GGA-PBE predicts that NiGa4Al in I4/mcm has a net moment of 0.00 μB per atom. GGA-PBE gives Co2PtPd2Ni3 in Pmm2 a net moment of 0.89 μB per atom. PW91 gives antiperovskite Mn$_{3}$GaC a net moment of 0.77 μB per atom. Measurements on it find a saturation moment per atom of 0.6622 μB (powder, in a saturating field, 4.2 K, high-field magnetisation). GGA-PBE predicts that hexagonal Cd2 Ti1 in P6$_{3}$/mmc (remark: doubtful) has a net moment of 0.49 μB per atom. LDA gives orthorhombic Fe1 Ni4 Pt2 Ti1 in Pmmm (on the lattice of MnFePt2Ni4) a net moment of 0.58 μB per atom. r²SCAN predicts that monoclinic O8 Ti1 V2 W1 in Pm (+3.6% shear strain between [010] and [001]) has a net moment of 0.28 μB per atom. GGA-PBE gives hexagonal Co1 Fe1 Sn2 in P6/mmm (+1.2% biaxial strain in the (0001) plane) a net moment of 0.45 μB per atom. optB88-vdW predicts that cubic Co1 Ni2 Ru1 in F-43m has a net moment of 0.93 μB per atom. GGA-PBE predicts that Ru3Ir2Co in P-3m1 (-0.75% uniaxial strain along [0001]) has a net moment of 0.20 μB per atom. GGA-PBEsol gives cubic perovskite CaRuO$_{3}$ (remark: not the ground state; doubtful) a net moment of 0.29 μB per atom. vdW-DF-cx gives tetragonal Bi1 Mn1 Na1 in P4/nmm (+1.5% biaxial strain in the (110) plane, other dimensions held) a net moment of 0.00 μB per atom. revTPSS predicts that Fe3NiB2 in Fmm2 has a net moment of 1.06 μB per atom. optB88-vdW predicts that orthorhombic MnNiGe (+2.4% uniaxial strain along [010]) has a net moment of 0.98 μB per atom. rev-vdW-DF2 predicts that CuF in I4/mmm has a net moment of 0.03 μB per atom. r²SCAN predicts that rhombohedral Cr8 O13 Tl1 in R-3 has a net moment of 1.04 μB per atom. GGA-PBE gives orthorhombic Fe1 Mg1 O4 Pb2 in Pmmm a net moment of 0.39 μB per atom. GGA-PBE gives eta-carbide Mo$_{6}$Co$_{6}$C a net moment of 0.12 μB per atom. r²SCAN predicts that hexagonal Ag1 Co1 in P-6m2 has a net moment of 0.88 μB per atom. GGA-PBEsol gives cubic Mn1 Zn1 in Pm-3m (remark: not the ground state) a net moment of 1.48 μB per atom. r²SCAN gives trigonal F6 In1 Mn1 Na1 in P321 a net moment of 0.56 μB per atom. LDA (VWN) gives bcc Fe in Im-3m a net moment of 2.14 μB per atom. In the lab, it shows a saturation moment per atom of 2.216 μB (extrapolated to 0 K). RPBE gives monoclinic Mn2 Mo1 O7 Si1 in Cm a net moment of 0.91 μB per atom. WC gives cubic Ce1 S1 in Fm-3m (on the lattice of LaS) (remark: doubtful) a net moment of 0.40 μB per atom. HSE predicts that Li7Mn4CoO12 in C2 (remark: not the ground state) has a net moment of 0.58 μB per atom. rev-vdW-DF2 predicts that V2SeTe3 in P3m1 (on the lattice of Mo2SeTe3) has a net moment of 0.28 μB per atom. RPBE gives Sr2TiCrO6 in P4/mmm (-2.25% biaxial strain in the (001) plane) a net moment of 0.20 μB per atom. revPBE gives tetragonal Co3 Mn1 in P4/mmm a net moment of 2.16 μB per atom. In the lab, Co0.75Mn0.25 (alloy, Fm-3m) shows a saturation moment per atom of 0.5 μB (magnetisation). GGA-PBEsol gives tetragonal Fe5 Mn1 Ni6 in P4/mmm (-3% biaxial strain in the (001) plane) a net moment of 1.33 μB per atom. PBE+U gives tetragonal Au1 F6 Ni1 V1 in P4$_{2}$nm a net moment of 0.44 μB per atom. GGA-PBEsol gives FePdPt2 in Pmmm a net moment of 0.00 μB per atom. GGA-PBE predicts that Mn3PtNi2Sb3 in P3m1 has a net moment of 1.33 μB per atom. GGA-PBE gives rhombohedral Co8 Ti3 V1 in R3m a net moment of 0.26 μB per atom.